Calculated properties

- Sc3RuGa2AlZn2 [Amm2]: PET-MAD-S 1.6 (machine-learned potential) Hill shear modulus 46.96 GPa, Young's modulus E in the Hill approximation 118.7 GPa, frequency of the highest optical mode at Γ in the computed cell 324.1 1/cm, Sc3RuGa2Al3–Sc3RuGa2Zn3 mixing energy (P-62m endmembers as reference) -6.616 meV/atom, Poisson's ratio (Hill) 0.264, speed of sound (longitudinal, polycrystalline) 5.066 km/s
- NbCo3NiAg [No. 160]: PET-OMat-S (machine-learned potential) Hill shear modulus 79.38 GPa, Young's modulus E in the Hill approximation 207.4 GPa, frequency of the highest optical mode at Γ in the computed cell 357.8 1/cm, NbCo4Ag–NbNi4Ag mixing energy (F-43m endmembers as reference) 9.400 meV/atom, Poisson's ratio (Hill) 0.306, speed of sound (longitudinal, polycrystalline) 5.491 km/s
- ordered CuFeCoSn0.5Ge1.5 [No. 25]: PET-OMat-S (machine-learned potential) Hill shear modulus 73.96 GPa, Young's modulus E in the Hill approximation 186.9 GPa, frequency of the highest optical mode at Γ in the computed cell 303.4 1/cm, CuFeCoGe2–CuFeCoSn2 mixing energy (Pmma endmembers as reference) 18.65 meV/atom, Poisson's ratio (Hill) 0.264, speed of sound (longitudinal, polycrystalline) 5.237 km/s
- Mn2FePtNi2 [No. 99]: PET-OMat-S (machine-learned potential) Hill shear modulus 64.44 GPa, Young's modulus E in the Hill approximation 172.2 GPa, single-crystal elastic constant C11 255.1 GPa, single-crystal elastic constant C12 102.6 GPa, single-crystal elastic constant C13 161.2 GPa, single-crystal elastic constant C33 218.1 GPa
- IrCo3Si2 [No. 26]: MACE-MPA-0 (machine-learned potential) Hill shear modulus 74.01 GPa, Young's modulus E in the Hill approximation 201.1 GPa, Poisson's ratio (Hill) 0.358, speed of sound (longitudinal, polycrystalline) 5.758 km/s, polycrystalline shear wave velocity 2.705 km/s, Debye temperature (elastic) 400.1 K
- ZnSe [No. 36]: MACE-MPA-0 (machine-learned potential) Hill shear modulus 25.91 GPa, Young's modulus E in the Hill approximation 67.78 GPa, single-crystal elastic constant C11 95.73 GPa, single-crystal elastic constant C12 46.49 GPa, single-crystal elastic constant C13 33.35 GPa, single-crystal elastic constant C33 111.5 GPa [measured: ZnSe (F-43m): shear modulus = 29.1 GPa, Young's modulus = 70.3 GPa (polycrystal, CVD material)]
- ordered BeZnTe0.5S1.5 [No. 8]: PET-MAD-S 1.6 (machine-learned potential) Hill shear modulus 42.34 GPa, Young's modulus E in the Hill approximation 106.4 GPa, frequency of the highest optical mode at Γ in the computed cell 584.9 1/cm, BeZnTe2–BeZnS2 mixing energy (R3m endmembers as reference) 24.06 meV/atom, Poisson's ratio (Hill) 0.257, speed of sound (longitudinal, polycrystalline) 5.617 km/s
- CaPt3Al2 [No. 191]: PET-OMat-S (machine-learned potential) Hill shear modulus 71.83 GPa, Young's modulus E in the Hill approximation 181.7 GPa, single-crystal elastic constant C11 218.9 GPa, single-crystal elastic constant C12 61.20 GPa, single-crystal elastic constant C13 85.43 GPa, single-crystal elastic constant C33 268.8 GPa